The (100) surface of Y2RuGa6 (Fm-3m) was studied in PET-MAD, on a structure that it relaxed and DFT didn't, where its H adsorption energy from a machine-learned potential (structure relaxed with the same potential) equals -0.55 eV, its CO adsorption energy from relaxation with a machine-learned potential equals -2.00 eV and its ΔE_H* − ΔE_CO* (ML potential, structure optimized with the same potential) equals 1.45 eV.

Cs2Be2O3 (P6/mmm) was studied in DFT-r2SCAN, where its heat of formation equals -2.19 eV/atom.

Within r²SCAN+U, Ca5Mn4O10 (C2) is found to have a heat of formation of -2.66 eV/atom.

As4Ga2Sr3 (No. 15) was studied in r²SCAN+rVV10, where its density ρ equals 4.86 g cm⁻³, its ΔE vs. competing phases equals -7 meV atom⁻¹ and its cohesive energy equals 3.74 eV/atom. In the lab, As4Ga2Sr3 (C2/c) shows a density of 4.847 g/cm³ (single crystal, 200 K, calculated from X-ray cell).

BiS2TeY (No. 156) was studied in r²SCAN+rVV10, where its atomic volume equals 28.3 Å^3/atom.

Co5Ga3 (No. 123) was studied in DFT-r2SCAN, where its atomic volume equals 11.7 Å^3/atom.

Within DFT-PBE, Al3Gd2Zn (No. 194) is found to have a density ρ of 6.27 g cm⁻³, a ΔE vs. competing phases of 30 meV atom⁻¹, a cohesive energy of 3.59 eV/atom and a N(E_F) of 0.57 per eV per atom.

beta-AuSe (C2/m) was studied in r²SCAN+rVV10, where its atomic volume equals 22.9 Å^3/atom. In experiments on AuSe (C2/m), the volume is 23.02 Å³/atom (diffraction).

Cs2Sb2V (No. 72) was studied in r²SCAN+rVV10, where its atomic volume equals 42.2 Å^3/atom.

C3Ca2 (No. 14) was studied in DFT-r2SCAN, where its heat of formation equals -0.28 eV/atom.

MnCoIrP (C2/m) was studied in DFT-r2SCAN, where its cohesive energy equals 4.89 eV/atom.

Within DFT-HSE06, Ag3CsSe2 (No. 164) is found to have a theoretical energy band gap of 2.94 eV.

Within DFT-PBE, Mg2MoO5 (No. 15) is found to have a heat of formation of -2.35 eV/atom.

Within DFT-HSE06, Br2Cl5ScZr2 (No. 5) is found to have a theoretical energy band gap of 0.40 eV.

BiO2Tl (No. 11) was studied in r²SCAN+rVV10, where its atomic volume equals 20.0 Å^3/atom.

LuMgSn (No. 139) was studied in DFT-r2SCAN, where its rigidity modulus equals 42 GPa and its modulus of elasticity equals 103 GPa.